Simulation summary

formula & space group & theory & volume [Å³/atom] & measured \\
\hline
Ge2TeS & P4/mmm & DFT (PBEsol) & 22.6 & - \\
rock-salt CaSe & Fm-3m & SCAN & 26.0 & - \\
Au$_2$Ge & I4$_1$/amd & r2SCAN meta-GGA & 19.6 & - \\
N$_6$P$_2$SnTi & Imm2 & DFT (PBE) & 13.6 & - \\
YTaMo3W & R3m & DFT (PBE) & 18.5 & - \\
Pb$_5$S$_4$Te & R-3m & PET-OMat-S (machine-learned potential) & 28.6 & - \\
dolomite (C$_2$CaMgO$_6$) & - & DFT (PBEsol) & 10.6 & volume = 10.67 Å³/atom (297 K, diffraction) \\
B$_4$C (boron carbide) & Cm & DFT (PBEsol) & 7.2 & - \\
S$_2$Sb$_2$SnTe$_2$ & R-3m & PET-OMAD-S (machine-learned potential) & 26.1 & - \\
AlMg & Pmma & r2SCAN meta-GGA & 18.7 & - \\
PbF$_4$ (lead tetrafluoride) & I4/mmm & DFT-LDA & 13.8 & volume = 14.48 Å³/atom (diffraction) \\
Cu$_2$F$_5$Li & Cmcm & PET-OMat-S (machine-learned potential) & 12.5 & - \\